Calculated properties

r²SCAN gives YPd2In in P63/mmc a G of 35 GPa and a tensile modulus of 93 GPa.

r2SCAN+rVV10 gives Cs₂GaIBr₆ in C2/c, monoclinic a G of 4.5 GPa and a tensile modulus of 11.9 GPa.

r²SCAN gives β-Na₂ThF₆ a G of 29.1 GPa and a tensile modulus of 74.7 GPa.

r²SCAN predicts that monoclinic zirconia has a G of 92 GPa and a tensile modulus of 237 GPa. Measurements on it find a shear modulus of 97 GPa (monoclinic, polycrystal, extrapolated to zero porosity) and a Young's modulus of 250 GPa (monoclinic).

r2SCAN+rVV10 gives KBaBi in P6₃/mmc, hexagonal a G of 13.8 GPa and a tensile modulus of 34.5 GPa.

r²SCAN gives Ag₇Sb in P6̄m2, hexagonal a G of 23.5 GPa and a tensile modulus of 65.1 GPa.

r²SCAN gives LiNi₂Ga₃ in P3̄m1, trigonal a G of 57 GPa and a tensile modulus of 148 GPa.

r²SCAN gives MoMnB₂ in Amm2, orthorhombic a G of 191.3 GPa and a tensile modulus of 459 GPa.

r²SCAN gives LuAlB₄ in Cmmm, orthorhombic a G of 161.8 GPa and a tensile modulus of 377 GPa.

r2SCAN+rVV10 predicts that K₄Hf₃Se₁₄ in C2/c, monoclinic has a G of 7.4 GPa and a tensile modulus of 19.7 GPa.

r²SCAN predicts that cubic antiperovskite Ca₃PN has a G of 58 GPa and a tensile modulus of 136 GPa.

r²SCAN gives ferroelectric lithium tantalate in R3c, rhombohedral a G of 93 GPa and a tensile modulus of 226 GPa. Measurements on LiTaO3 (R3c) find a shear modulus of 92.02 GPa (trigonal, 298 K, Hill average of measured adiabatic single-crystal elastic constants) and a Young's modulus of 200 GPa (approximate value).

r2SCAN+U gives cubic perovskite potassium nickel trifluoride a G of 46 GPa and a tensile modulus of 117 GPa. When KNiF3 (Pm-3m) is measured, the shear modulus is 45.6 GPa (VRH average of elastic constants of Rousseau et al.).

r²SCAN predicts that Li₅Pt in P6/mmm, hexagonal has a G of 10 GPa and a tensile modulus of 26 GPa.

r2SCAN+rVV10 gives BaCuF4 in Cmc21 a G of 28 GPa and a tensile modulus of 74 GPa.

r²SCAN gives Ho₂VO₄(PO₄) in I4̄m2, tetragonal a G of 61 GPa and a tensile modulus of 161 GPa.

r2SCAN+rVV10 gives thallium chlorate (TlClO₃) in R3m, rhombohedral (without spin polarization) a G of 13.5 GPa and a tensile modulus of 35.1 GPa.

r2SCAN+rVV10 predicts that BeIn2I4 in P21 has a G of 6.6 GPa and a tensile modulus of 17 GPa.

r²SCAN gives CaAl2ThO6 in Pmc21 a G of 119 GPa and a tensile modulus of 296 GPa.

r2SCAN+rVV10 predicts that barium nitride hydride (Ba₂NH) in R3̄m, rhombohedral has a G of 21.6 GPa and a tensile modulus of 54.2 GPa.

r2SCAN+rVV10 gives HgCl₂·H₂O in P2₁, monoclinic a G of 4 GPa and a tensile modulus of 12 GPa.

r²SCAN gives Dy₂Sc₂S₅ in C2/m, monoclinic a G of 52 GPa and a tensile modulus of 130 GPa.

r²SCAN predicts that Na₂Pd₃AgIn₂ in P4̄m2, tetragonal has a G of 16.8 GPa and a tensile modulus of 47.3 GPa.

r²SCAN gives ErNb₃C₄ in P2/c, monoclinic a G of 186 GPa and a tensile modulus of 451 GPa.

r²SCAN predicts that Na₂LiBiO₄ in P2/c, monoclinic has a G of 46 GPa and a tensile modulus of 114 GPa.

r²SCAN gives FrUTaO6 in P41 (no spin) a G of 56.8 GPa and a tensile modulus of 139 GPa.

r²SCAN predicts that orthorhombic perovskite ErRhO₃ has a G of 79 GPa and a tensile modulus of 211 GPa.

r²SCAN predicts that Mg₂V₃CN₄ in R3̄m, rhombohedral has a G of 178 GPa and a tensile modulus of 430 GPa.

r²SCAN gives LuSeF in Pnma, orthorhombic a G of 50 GPa and a tensile modulus of 125 GPa.

r2SCAN+rVV10 predicts that orthorhombic antimony trioxide in Pccn, orthorhombic has a G of 29.9 GPa and a tensile modulus of 69 GPa.

r²SCAN predicts that SrGd₂B₂N₄ in Immm, orthorhombic has a G of 85.1 GPa and a tensile modulus of 212 GPa.

r²SCAN predicts that Cr4ZnB4 in Immm has a G of 175.8 GPa and a tensile modulus of 411 GPa.